{"compound": "TiSe", "space_group": "P6_3/mmc, No. 194", "system": "uniaxial [0001] strain of -1%", "method": "PBEsol", "average volume per atom [A^3/atom]": 16, "experimental value": "unstrained TiSe (P63/mmc): volume 17.06 Å³/atom (diffraction)"}
{"compound": "Sr3PN", "space_group": "Cm", "method": "PET-OMat-S (machine-learned potential)", "average volume per atom [A^3/atom]": 28}
{"compound": "TiCaB4", "space_group": "P6/mmm, No. 191", "method": "HSE06", "average volume per atom [A^3/atom]": 10}
{"compound": "Tl2AsBi", "space_group": "I-42d, No. 122", "method": "TASK", "calculated electronic band gap [eV]": 0.0}
{"compound": "Co2WVZr2Si4", "space_group": "C222, No. 21", "method": "r²SCAN", "net magnetic moment μ [Bohr magnetons per atom]": 0.5}
{"compound": "HgZn3SSe3", "space_group": "Cm", "method": "PBEsol", "average volume per atom [A^3/atom]": 23}
{"compound": "Zn2RuLu", "space_group": "I4/mmm, No. 139", "method": "PBEsol", "resistivity ρ at 300 K [μΩ cm]": 14}
{"compound": "BaSrPCl", "space_group": "P3m1, No. 156", "method": "PET-OMAD-S+D3(BJ) (machine-learned potential)", "enthalpy of formation [eV/atom]": -1.7}
{"compound": "Y2InSbO7", "space_group": "Ama2", "method": "PBEsol", "static dielectric constant κ": 19}
{"compound": "Mo2GaC MAX phase", "space_group": "P63/mmc", "system": "+1% uniaxial strain along [1-100]", "method": "PBEsol", "average volume per atom [A^3/atom]": 13}
{"compound": "AlPtY2", "space_group": "Amm2, No. 38", "method": "r²SCAN", "electronic density of states near the Fermi level (within about 0.4 eV) [states/eV per atom]": 0.835}
{"compound": "ZnCuNiTa", "space_group": "F-43m, No. 216", "method": "r²SCAN", "electronic density of states near the Fermi level (within about 0.2 eV) [states/eV per atom]": 0.370, "Fermi-surface average of vF [10⁵ m/s]": 3.847, "polarization-averaged intraband plasma energy [eV]": 3.340, "direction-averaged ρλ [10⁻¹⁶ Ω m²]": 18.26}
{"compound": "CsPdH3", "space_group": "P63/mmc", "method": "LDA", "average volume per atom [A^3/atom]": 17}
{"compound": "Ni2PtMo", "space_group": "Pmm2, No. 25", "method": "r²SCAN", "remark": "doubtful: the k-mesh, or the interpolation on it, may be too coarse", "electron-phonon mass enhancement parameter λ": 0.395, "electron mean free path (EMFP) at 300 K [nm]": 6.301}
{"compound": "HgRb2F6", "space_group": "Fm-3m, No. 225", "method": "PBEsol", "enthalpy of formation [eV/atom]": -1.8}
{"compound": "V3CuAg", "space_group": "Cmcm", "method": "r²SCAN", "mass density [g/cc]": 7.853, "average distance from each atom to its closest neighbor [angstrom]": 2.571, "cell length a [angstrom]": 4.296, "unit-cell parameter b [angstrom]": 14.72, "unit cell dimension c [angstrom]": 4.336, "Ag–neighbour distance averaged over the 13 closest atoms [angstrom]": 2.803}
{"compound": "ordered Si0.1Ge0.9", "space_group": "I-4m2, No. 119", "system": "uniaxial [110] strain of -1.6%", "method": "PBEsol", "remark": "without LO-TO splitting", "highest optical phonon frequency at Γ [1/cm]": 391}
{"compound": "Zn2Pb2SSe3", "space_group": "R3m, No. 160", "method": "r²SCAN", "mass density [g/cc]": 5.923, "average distance from each atom to its closest neighbor [angstrom]": 2.583, "cell length a [angstrom]": 4.020, "unit cell dimension c [angstrom]": 48.93, "mean bond length between the Pb site and its 4 nearest neighbours [angstrom]": 2.954}
{"compound": "AgAsS", "space_group": "Pnma, No. 62", "method": "PBEsol", "remark": "without LO-TO splitting", "highest optical phonon frequency at Γ [1/cm]": 381}
{"compound": "Al4NP2As", "space_group": "Pm, No. 6", "method": "GFN1-xTB (tight binding)", "average volume per atom [A^3/atom]": 19}
{"compound": "TiCoIrAl", "space_group": "Pmmm", "method": "PBEsol", "net magnetic moment μ [Bohr magnetons per atom]": 0.2}
{"compound": "ZnK4Sb2", "space_group": "R-3m, No. 166", "method": "PBEsol", "bulk modulus [GPa]": 14}
{"compound": "B2PN", "space_group": "Amm2, No. 38", "method": "r2SCAN+rVV10", "highest Γ-point phonon frequency of the simulation cell [1/cm]": 1263}
{"compound": "SnNi4Y", "space_group": "Cmmm, No. 65", "method": "r²SCAN", "enthalpy of formation [eV/atom]": -0.4}